Calculated properties

Within LDA, rocksalt tantalum carbide [No. 225] (remark: without LO-TO splitting) is found to have a highest Γ-point phonon frequency of 569 1/cm.
Within PBEsol, rocksalt titanium carbide (remark: without LO-TO splitting) is found to have a highest Γ-point phonon frequency of 540 1/cm.
antifluorite sodium sulfide was studied in PBEsol (remark: without LO-TO splitting), where its highest Γ-point phonon frequency equals 207 1/cm.
trigonal BeSeTeZn [No. 156] ((0001)-plane biaxial strain: -1.5%) was studied in PBEsol (remark: without LO-TO splitting), where its highest Γ-point phonon frequency equals 519 1/cm.
Within Stillinger-Weber (force field), tetragonal HgSSe<sub>2</sub>Zn<sub>2</sub> [No. 119] (remark: without LO-TO splitting) is found to have a highest Γ-point phonon frequency of 427 1/cm.
cubic NbTa [No. 221] was studied in PW91 (remark: without LO-TO splitting), where its highest Γ-point phonon frequency equals 186 1/cm.
GaAl2NP2 [P3m1] (-1.5% biaxial strain in the (0001) plane) was studied in PBEsol (remark: without LO-TO splitting), where its highest Γ-point phonon frequency equals 579 1/cm.
Within PBEsol, α-gallium nitride (4 GPa) (remark: without LO-TO splitting) is found to have a highest Γ-point phonon frequency of 695 1/cm. Experimentally, GaN (P63mc) at ambient pressure has a highest zone-centre phonon of 692 cm⁻¹ (300 K, inelastic x-ray scattering).
rhombohedral CdS<sub>2</sub>Zn [No. 160] was studied in PBEsol (remark: without LO-TO splitting), where its highest Γ-point phonon frequency equals 326 1/cm.
Within PET-OMAD-S (machine-learned potential), powellite (calcium molybdate) (remark: without LO-TO splitting) is found to have a highest Γ-point phonon frequency of 862 1/cm. When it is measured, the highest zone-centre phonon is 880 cm⁻¹ (scheelite, powder, Raman).
CdAu5 [F-43m] was studied in PBEsol (remark: without LO-TO splitting), where its highest Γ-point phonon frequency equals 241 1/cm.
Within PBEsol, rhombohedral BeS<sub>2</sub>Zn [No. 160] (remark: without LO-TO splitting) is found to have a highest Γ-point phonon frequency of 574 1/cm.
LiAlSi [F-43m] was studied in PBEsol (remark: without LO-TO splitting), where its highest Γ-point phonon frequency equals 372 1/cm.
rutile tin dioxide (8 GPa) was studied in PBEsol (remark: without LO-TO splitting), where its highest Γ-point phonon frequency equals 781 1/cm. Measurements on SnO2 (rutile, P42/mnm) at ambient pressure find a highest zone-centre phonon of 776 cm⁻¹ (single crystal, B2g, Raman).
hcp Ru [P63/mmc] (at 4.5 GPa) was studied in EAM (force field) (remark: without LO-TO splitting), where its highest Γ-point phonon frequency equals 312 1/cm.
Within PBEsol, cubic perovskite CsCdBr3 [Pm-3m] (remark: without LO-TO splitting) is found to have a highest Γ-point phonon frequency of 156 1/cm.